First-principles data

monoclinic HgNO2 (#14) | DD-RSH-CAM+SOC | calculated band gap: 4.6 eV
monoclinic Sn2Ge2S3Se (#8), (001) in-plane biaxial strain of +2%, no out-of-plane cell relaxation | GGA-PBEsol | calculated band gap: 0.2 eV
HfPtS4 (P-3m1), -2% biaxial strain in the (0001) plane | LDA | calculated band gap: 0.2 eV
anatase TiO2 (I41/amd) | r2SCAN+D3(BJ) | calculated band gap: 2.5 eV [experiment: band gap = 3.2 eV (anatase, bulk value)]
cubic Hf2RuPd (#225) | HSE12 | calculated band gap: 0.0 eV
rhombohedral Te2Se (#160), -1% isotropic strain within the (0001) plane | r2SCAN+D3(BJ) | calculated band gap: 0.6 eV
tetragonal Sr2MnO2Cl2 (#139), +1.6% [001] uniaxial strain, lateral dimensions fixed | GGA-PBEsol | calculated band gap: 0.0 eV
rhombohedral In5Al2P4As3 (#160), +2.4% isotropic strain within the (0001) plane | HISS | calculated band gap: 1.7 eV
CrB2 (P63/mmc) | LDA | calculated band gap: 0.0 eV [experiment: CrB2 (P6/mmm): band gap = 0 eV (a metal, no gap)]
IrRu2 (I4/mmm) | r²SCAN | calculated band gap: 0.0 eV
BaSrCa2O2Te2 (P3m1) | r2SCAN+D4 | calculated band gap: 2.4 eV
BaZn2O3 (Immm) | HLE17 | calculated band gap: 2.7 eV
Zr2AuZn (Pmmm) | HISS+SOC | calculated band gap: 0.0 eV
hexagonal ZrS2 (#186), -4.5% isotropic strain within the (0001) plane | RS-DDH | calculated band gap: 1.1 eV [experiment: unstrained ZrS2 (1T, P-3m1): band gap = 1.68 eV]
baddeleyite-type TaNO, +1% isotropic strain within the (001) plane | r2SCAN+D3(BJ)-ATM | calculated band gap: 2.3 eV [experiment: unstrained TaNO (P21/c): band gap = 2.4 eV]
trigonal HfRuI6 (#162) | PBEsol+DMFT | calculated band gap: 1.5 eV